With HSE06+D3, we obtain for CdS (R3m) a calculated minimum vertical gap between the valence and conduction bands of 2.12 eV and a calculated density of 5.03 g cm⁻³. As measured, CdS (P63mc) has a density of 4.8 g/cm³ (Ag-activated scintillator). As measured, CdS (wurtzite, P63mc) has a band gap of 2.41 eV (300 K).
Calculations on H2 I1 Lu1 O5 (P1, triclinic) with HSE06 yield a calculated minimum vertical gap between the valence and conduction bands of 5.48 eV.
Calculations on Ba3 Cd4 Mn2 Sb6 (C2/m, monoclinic) with HSE06 yield a calculated minimum vertical gap between the valence and conduction bands of 0.92 eV and a calculated E$_g$^SOC of 0.80 eV.
Calculations on ordered Na$_{0.5}$Li$_{0.5}$WNF$_4$ (C2, monoclinic) with HSE06 yield a calculated minimum vertical gap between the valence and conduction bands of 4.30 eV.
Calculations on Be2 N2 Zn1 (I4/mmm, tetragonal) with HSE06 yield a calculated minimum vertical gap between the valence and conduction bands of 4.07 eV.
With HSE06, we obtain for KAsP2O8 (P-3) a calculated minimum vertical gap between the valence and conduction bands of 5.58 eV.
Calculations on Li11Si6As5Te22 (C2) with HSE06 yield a calculated minimum vertical gap between the valence and conduction bands of 0.99 eV.
With HSE06, we obtain for La1 Na1 O2 (R$\bar{3}$m, rhombohedral) a calculated minimum vertical gap between the valence and conduction bands of 5.86 eV.
Calculations on ThNF (P4/nmm) with HSE06 yield a calculated minimum vertical gap between the valence and conduction bands of 4.09 eV, a calculated density of 9.19 g cm⁻³ and an energy relative to competing phases of -129 meV/atom. As measured, ThNF (R-3m) has a band gap of 3.0 eV (approximate experimental value).
Calculations on K2 Se2 Te1 (Cmc2$_1$, orthorhombic) with HSE06 yield a calculated minimum vertical gap between the valence and conduction bands of 1.47 eV.
Calculations on Al2 Ca1 O7 Sb2 (R32, rhombohedral) with r2SCAN yield a calculated minimum vertical gap between the valence and conduction bands of 3.91 eV.
Calculations on Cd2 O6 Te1 Zn1 (P2$_1$/c, monoclinic) with r2SCAN yield a calculated minimum vertical gap between the valence and conduction bands of 1.73 eV.
With HSE06, we obtain for Ir1 Na1 S2 (R3m, rhombohedral) a calculated minimum vertical gap between the valence and conduction bands of 2.12 eV.
Calculations on Ac1 Nb1 O4 (I4$_1$/a, tetragonal) with HSE06 yield a calculated minimum vertical gap between the valence and conduction bands of 6.07 eV.
Calculations on Cu1 Li3 Se4 Ti1 (P$\bar{4}$2m, tetragonal) with HSE06 yield a calculated minimum vertical gap between the valence and conduction bands of 2.84 eV.
Calculations on Ag1 Fe1 Se2 (Pna2$_1$, orthorhombic) with r2SCAN+rVV10 yield a calculated minimum vertical gap between the valence and conduction bands of 0.77 eV.